In2Ga3Sb5 (indium gallium antimonide) in Imm2, #44, (100) face, 8.9 Å film by GGA-PBEsol → VBM depth below vacuum 4.59 eV
Hg2Ba4CoCuO8 in I4/mmm by GGA-PBEsol → ρ 6.970 g/cm^3, mean NN distance 2.136 Å, cell length a 5.436 Å, c lattice constant 19.37 Å, mean interatomic distance between copper and its 4 nearest neighbouring atoms 1.992 Å, mean interatomic distance between cobalt and its 4 nearest neighbouring atoms 1.852 Å
hexagonal gallium(II) sulfide, nanosheet, 3 layers by MACE-MPA-0+D3(BJ) (machine-learned potential) → cleaving energy 0.33 J/m^2
tungsten dioxide in P63/mmc, #194, nanosheet, 1 layer by DFT-LDA → VBM depth below vacuum 6.72 eV
GeSb2SeTe3 in Cm, #8, nanosheet, 1 layer by HSE06@PBE (remark: doubtful) → VBM depth below vacuum 4.80 eV
WMoN2 (tungsten molybdenum nitride) in Cmce, #64, V(Mo)⁰ center, 32-atom cell by GGA-PBE → density of electronic states g(E) within roughly 0.4 eV on either side of the Fermi level 0.397 states/eV per atom
Li2GeTeO6 in R3, #146 by PBE0@PBE → calculated largest energy gap near the Fermi level 3.875 eV, calculated HOMO-LUMO gap 3.875 eV; vs experimental value: band gap = 4.65 eV (powder, diffuse reflectance)
AuGe2 (gold germanide) in Fm-3m, #225, (311) face, 9.3 Å film by GGA-PBE (remark: doubtful: it includes the strain energy of another functional's geometry) → specific surface energy 0.46 J/m^2
cobalt aluminide, thin (110)-oriented layer, about 10 Å thick by GGA-PBEsol → density of electronic states g(E) within roughly 0.2 eV on either side of the Fermi level 0.589 states/eV per atom
BaMnO3 in Pm-3m, neutral Mn vacancy, 40-atom cell by r²SCAN → cell spin magnetic moment 1 Bohr magnetons, largest local magnetic moment (spin contribution) 2.392 Bohr magnetons
D022 VPd3(100) slab in I4/mmm, #139, 7.6 Å film by GGA-PBEsol → specific surface energy 2.24 J/m^2
Ga3Al5As8 in Cm by GGA-PBE → directionally averaged hole effective mass (harmonic mean) 0.150 m_e
SnSi2Ge3(100) slab in Pmn21, #31, 6.2 Å film, hydrogen-capped by GGA-PBE → calculated lowest direct band-gap energy E_dir 1.508 eV
Li4RhH4 (lithium rhodium hydride) in I4/m, #87, O(H) center, 1 in 16 by r²SCAN (remark: doubtful: it includes the strain energy of another functional's geometry) → energy of substitution -3.80 eV
yttrium oxyiodide, nanosheet by GGA-PBE → calculated largest energy gap near the Fermi level 3.547 eV, calculated HOMO-LUMO gap 3.547 eV
NbReSi in P-62m by GGA-PBEsol → density of electronic states g(E) within roughly 0.2 eV on either side of the Fermi level 0.688 states/eV per atom